Calculated properties

CaMoS₄ (space group I4₁/a)
functional: PET-OMAD-S (machine-learned potential)
volume: 22.9 Å³ per atom

RbLiCd₃O₄ (space group Cm)
functional: PBEsol
volume: 15.3 Å³ per atom

Ca₃Ga₂P₄ (space group C2/c)
functional: r2SCAN
volume: 22.3 Å³ per atom

beta-molybdenum digermanide
functional: WC
volume: 15.1 Å³ per atom
expt.: MoGe2 (Pnma): volume 15.65 Å³/atom (diffraction)

CsLiSnBr4Cl2 (space group C2)
functional: WC
volume: 34.9 Å³ per atom

Cs2MgH4 (space group I4/mmm), -1.2% biaxial strain in the (100) plane
functional: PBEsol+D3
volume: 17.9 Å³ per atom
expt.: unstrained Cs2MgH4 (Pnma): volume 23.59 Å³/atom (diffraction)

Hg₆S₂Te₃Se (space group P1)
functional: Stillinger-Weber (force field)
volume: 29.6 Å³ per atom

YCuSe₂ (space group P2/m)
functional: PET-OMat-S (machine-learned potential)
volume: 23.3 Å³ per atom

Al4NP2As (space group Pm)
functional: SOGGA11
volume: 17.8 Å³ per atom

ordered MgSe₀.₅Te₀.₅ (space group R-3m), at 4 gigapascals
functional: PET-OMAD-S (machine-learned potential)
volume: 21.5 Å³ per atom

fluorite-type PtAl2 (space group Fm-3m), +2.4% uniaxial strain along [111]
functional: SevenNet-l3i5 (machine-learned potential)
volume: 17.6 Å³ per atom
expt.: unstrained PtAl2 (Fm-3m): volume 17.20 Å³/atom (diffraction)

Co₂MnNiB₂ (space group Fmm2)
functional: r2SCAN
volume: 9.0 Å³ per atom